Calculated properties

* Sc$_2$LiAlGa [Pmc2$_1$]: HSE12s calculated E$_g$ 0.00 eV
* Cs$_2$AgAuTe$_2$ [P$\bar{6}$m2]: HSE06 calculated E$_g$ 0.23 eV
* AsSBr [P21/m]: DD-r²SCANH calculated E$_g$ 2.12 eV; vs experiment: AsSBr (phase not stated): optical gap = 2.67 eV (absorption edge)
* (11$\bar{2}$0)-oriented wurtzite MnTe surface [P6$_3$mc], 4.4 Å thick layer: HSE06 (remark: not the ground state) calculated E$_g$ 2.47 eV; vs experiment: MnTe (P63mc): band gap = 2.5 eV (film, 100 nm, Tauc plot from transmittance and reflectance)
* (1 0 0)-oriented HfNbSn surface [I4/mmm], 4.0 Å thick layer: PBEsol calculated E$_g$ 0.00 eV
* (0 1 0)-oriented Y$_6$Rh$_5$Pd surface [Cmmm], 7.2 Å thick layer: HISS calculated E$_g$ 0.00 eV
* (0 1 0)-oriented In$_2$Al$_3$P$_3$As$_2$ surface [Cm], 4.0 Å thick layer: PBEsol calculated E$_g$ 1.86 eV
* (1 0 1)-oriented Sc$_3$Ir$_2$Sn surface [P4/mmm], 9.0 Å thick layer: HSE06 calculated E$_g$ 0.00 eV
* Ti3C2O [C2/m], (010) surface, 4.5 Å film: r2SCAN calculated E$_g$ 0.00 eV
* (11$\bar{2}$0)-oriented RaSr$_2$S$_3$ surface [P$\bar{3}$m1], 8.7 Å thick layer: HSE06 calculated E$_g$ 2.98 eV
* (10$\bar{1}$0)-oriented Ti$_6$Pb$_2$O surface [P$\bar{3}$m1], 10.3 Å thick layer: HSE06 calculated E$_g$ 0.00 eV
* Nb$_3$V$_2$Tl [Cmmm]: rSCAN calculated E$_g$ 0.00 eV
* (1 0 1)-oriented CsSrBi surface [P4/nmm], 9.6 Å thick layer: SCAN+rVV10 calculated E$_g$ 0.97 eV
* Sc$_2$ZrGa$_2$, slab model of the (101) surface, slab thickness of about 12 Å, indexed in the ordered cell, Ga atoms nearest the surface replaced with Sn: HISS calculated E$_g$ 0.00 eV
* Ni3InAl2 [P4/mmm], (110) surface, 6.2 Å film: HSE06 calculated E$_g$ 0.00 eV
* (1 0 1)-oriented La$_2$Pd$_2$Sn surface [P4/mbm], 12.2 Å thick layer: HSE06 calculated E$_g$ 0.00 eV
* CaRuCuSi$_2$, slab model of the (100) surface, about 8 Å thick, with magnesium in place of the outermost calcium: HSE06 calculated E$_g$ 0.00 eV
* In4GaP4Sb [Imm2], (100) surface, 8.4 Å film: r2SCAN calculated E$_g$ 0.87 eV
* CsRbK2Na4Se4 [I4mm]: PBEsol calculated E$_g$ 1.95 eV
* MgIn2 [Cm], (010) surface, 5.0 Å film: HSE06 calculated E$_g$ 0.00 eV
* BaInGaO4 [Imma]: r²SCAN+D4 calculated E$_g$ 1.90 eV
* (1 0 0)-oriented Pb$_3$SnSe$_4$ surface [I4/mmm], 6.1 Å thick layer: PBEsol calculated E$_g$ 1.03 eV
* (11$\bar{2}$0)-oriented La$_2$NiTiO$_6$ surface [R$\bar{3}$], 5.6 Å thick layer: HSE06 (remark: not the ground state) calculated E$_g$ 3.86 eV
* LiMgCl$_2$Br [P2$_1$/m]: r2SCAN calculated E$_g$ 5.79 eV